Calculated properties

r²SCAN+rVV10 predicts that the (3 1 0) surface plane of Ag2Sm5Sb (space group I4/mcm) has an E_vac − EF of 3.23 eV.

r2SCAN predicts that WSb2O6 (space group P21/c) has a static εr of 38.7.

r2SCAN gives the (110) surface of LiMgAu (space group F-43m) an E_vac − EF of 3.44 eV.

r2SCAN gives a neutral Pt vacancy in TiNiSi-type LaPtSn (space group Pnma) (Pt-rich) a ΔEf of 2.50 eV.

RPBE against the same mixture predicts that antiperovskite AlLa3C (compare: mixture) has an energy above the competing-phase mixture (RPBE) of 41 meV atom⁻¹.

r2SCAN gives BaSrSF2 (space group P3m1) a volume of 22.8 Å3/atom.

r²SCAN+rVV10 gives the (2-1-13) surface of GdBi5Ge6Te15 (space group P31m) a specific surface energy of 0.39 J m-2.

PBEsol predicts that the (0 0 1) surface plane of Ga2Hf6Lu4N5 (space group C2/m) has a specific surface energy of 1.55 J m-2.

r2SCAN predicts that η-carbide-type Cu3Ti3O has a ΔHf of -0.91 eV atom⁻¹.

HSE06 gives Sn2GeO4 (space group P21/c) a theoretical minimum direct band gap of 2.46 eV and a volumetric mass density of 5.84 g/cc.

r2SCAN predicts that NbSrO3 (space group P21/c) has a magnetization M of 0.00 μB/atom.

HSE06 predicts that BiCs3O3 (space group P213) has a theoretical electronic band gap of 4.21 eV.

r2SCAN predicts that Lu2Si2O7 (space group Fd-3m) has a shear modulus μ of 152 GPa and an elastic modulus of 381 GPa. Measurements on Lu2Si2O7 (beta (type C), C2/m) find a Young's modulus of 198 GPa (ceramic, 300 K, nanoindentation).

r²SCAN+rVV10 predicts that Sc2ZnSe4 (space group Pnma) has an incompressibility of 66 GPa.

r2SCAN predicts that the (0 1 1) surface plane of SnPd2Ba (space group Pnma) has a specific surface energy of 0.74 J m-2.

r2SCAN predicts that Ta4TiN3 (space group R-3m) has a magnetization M of 0.00 μB/atom.

r²SCAN+D4 predicts that Al7Te8I3Cl2 (space group P1) has a volumetric mass density of 4.11 g/cc and an E_compound − E_competing phases of 22 meV atom⁻¹.

r2SCAN gives alpha-sodium molybdate an EST(h⁺) of 0.64 eV, a self-trapped hole level depth of 1.63 eV and a STH level depth on oxygen of 1.63 eV.

r²SCAN+rVV10 predicts that LaAsS (space group P21/m) has an incompressibility of 75 GPa.

the study of a defect (r²SCAN+rVV10, against HSE06's band edges) predicts that a H_i center in SnBa3S (space group Pnma) has a defect formation energy at mid-gap under the most favorable growth conditions of 0.39 eV.

r²SCAN+U predicts that V7Nb7AlAsO32 (space group P1) (remark: the magnetic order is undecided) has a magnetization M of 0.04 μB/atom.

r²SCAN+D4 predicts that Bi2Se2S (space group Pnma) has a ΔHf of -0.43 eV atom⁻¹.

r2SCAN gives the (0 1 0) surface plane of aluminum tantalate (space group Pbcn) a specific surface energy of 1.40 J m-2.

r2SCAN gives ZnMn4C2 (space group Pnma) a volume of 10.7 Å3/atom.